Computed values

According to r2SCAN, Mn₃Fe₂Ge₂Si (space group Cmcm, #63) has a calculated band gap of 0.00 eV. Experiment gives CsAu (Pm-3m) a volume of 38.71 Å³/atom (diffraction). According to r2SCAN+rVV10, CsAu (caesium auride) (space group Pm3̄m, #221) has a volume of 36.8 Å³ per atom. At the RPBE level, the (110) surface of Ni2MnIn (space group Fm-3m) shows an adsorption energy of C by RPBE of 1.80 eV, an adsorption energy of O by RPBE of 0.01 eV and an adsorption energy of C less that of O by RPBE of 1.80 eV. According to r2SCAN, a (101̄1) slab of C40 titanium disilicide has an adsorption energy of whole H2 in r2SCAN of -0.21 eV. At the r2SCAN+rVV10 level, a (0001) slab of NaY₂Te₄ (space group R3̄m, #166) shows a work function of 6.37 eV. At the r2SCAN+rVV10 level, Cs₂Sc₂Te₃S (space group P3m1, #156) shows a net moment of 0.00 μB per atom. At the r2SCAN level, InGaTe2 (space group Cm) shows a bulk modulus of 15 GPa. At the r2SCAN level, a (112̄4) slab of Mo₂N₃ (space group P6₃/mcm, #193) shows a work function of 4.99 eV. According to r2SCAN, In2(CN2)3 (space group P312) has a calculated band gap of 1.72 eV. According to r2SCAN+rVV10, ThHf₂Se₆ (space group P3̄1m, #162) has a density of 7.02 g/cm³, an energy above competing phases of 81 meV/atom and a cohesive energy of 5.62 eV/atom. Measurements on BeSe (sphalerite, F-43m) find a density of 4.315 g/cm³. Measurements on BeSe (zincblende, F-43m) find a smallest direct gap of 5.5 eV (direct gap at zone centre). According to r2SCANh, BeSe (space group Pmna) has a calculated least direct gap of 1.79 eV and a density of 4.17 g/cm³. According to learned potential, on a structure that it relaxed and DFT didn't, a (001) slab of MnFe₇Co₃Al (space group Pmm2, #25) (slab: large) has an adsorption energy of H by a learned potential, on a structure that it relaxed and DFT didn't of -0.04 eV, an adsorption energy of N by a learned potential, on a structure that it relaxed and DFT didn't of -1.07 eV and an adsorption energy of H less that of N by a learned potential, on a structure that it relaxed and DFT didn't of 1.02 eV. At the r2SCAN level, Mg₂₄HgZn₇O₃₂ (space group Pm3̄m, #221) shows a net moment of 0.00 μB per atom. At the r2SCAN+rVV10 level, a (010) slab of Tl₂UO₄ (thallium(I) uranate) (space group Cmce, #64) shows an ionization potential of 5.37 eV. At the HSE06 level, Ba₃AcMnFeTi₂O₁₂ (space group I4₁/amd, #141) shows a calculated band gap of 3.11 eV. At the r2SCAN level, Hg₄Hf₅N₄ (space group P3̄m1, #164) shows a volume of 16.2 Å³ per atom. According to DD-RSH-CAM with spin-orbit coupling, SiAs₂Te₄ (space group P4₂/m, #84) has a calculated band gap of 1.46 eV. According to r2SCAN+U, MnSO4 (space group Cmcm) has a shear modulus of 37 GPa and a Young's modulus of 94 GPa. At the HSE06 level, SrSiO2(OH)2 (space group P212121) shows a calculated least direct gap of 7.11 eV. According to r2SCAN, Ba₂PbHf₂O₇ (space group P4/nmm, #129) has a volume of 15.5 Å³ per atom. As measured, MgAl2O4 (spinel, Fd-3m) has a mean surface energy of 1.8 J/m² (surface enthalpy, derived indirectly, oxide melt solution calorimetry). At the r2SCAN level, MgAl₂O₄ (magnesium aluminium oxide) (space group P2₁3, #198) shows a mean surface energy of the equilibrium shape of 1.28 J/m², a share of the equilibrium shape on its main form of face of 100 %, a flatness of the equilibrium shape of 1, an elongation of the equilibrium shape of 1, a sphericity of the equilibrium shape of 0.81 and a formation energy of a 5 nm particle of -3.108 eV per atom. At the r2SCAN+rVV10 level, KTi₁₂Sn₂Bi₄Sb₈ (space group Pmm2, #25) shows a volume of 25.0 Å³ per atom. According to r2SCAN+rVV10, Ba₂La₂GeSe₃ (space group Pmma, #51) has a density of 5.50 g/cm³, an energy above competing phases of 66 meV/atom, a cohesive energy of 5.11 eV/atom and a states at Fermi level of 0.10 per eV per atom. At the r2SCAN+rVV10 level, a (101) slab of Mg₂PdO₄ (space group Imma, #74) shows a surface energy of 1.77 J/m². According to HSE06, Sr₇W₅O₂₂ (space group P1̄, #2) has a calculated band gap of 4.18 eV. At the r2SCAN level, SrSn₃F₁₂ (space group P2₁, #4) shows a net moment of 0.00 μB per atom. According to HSE06, LiNbO₂ (lithium niobite) (space group R3m, #160) has a calculated least direct gap of 2.45 eV and a calculated band gap with spin-orbit coupling of 2.39 eV. At the r2SCAN+U+rVV10, without spin-orbit coupling, at 300 K level, La2NiHfO6 (space group P21/c) shows a density-of-states mass of the electrons of 11.29 mₑ and a density-of-states mass of the holes of 13.77 mₑ. According to r2SCAN, a (112) slab of La₃Pd₄Zn₇ (space group C2/m, #12) has a surface energy of 0.97 J/m². According to r2SCAN, a (101̄0) slab of wurtzite magnesium telluride has a semilocal ionisation energy of 6.20 eV and a semilocal electron affinity of 3.04 eV. According to HSE06, Gd₂UO₆ (space group P3̄m1, #164) has a volume of 13.1 Å³ per atom. At the r2SCAN level, CaMgS₂ (space group R3̄m, #166) shows a density of 2.63 g/cm³, an energy above competing phases of 28 meV/atom and a cohesive energy of 4.47 eV/atom.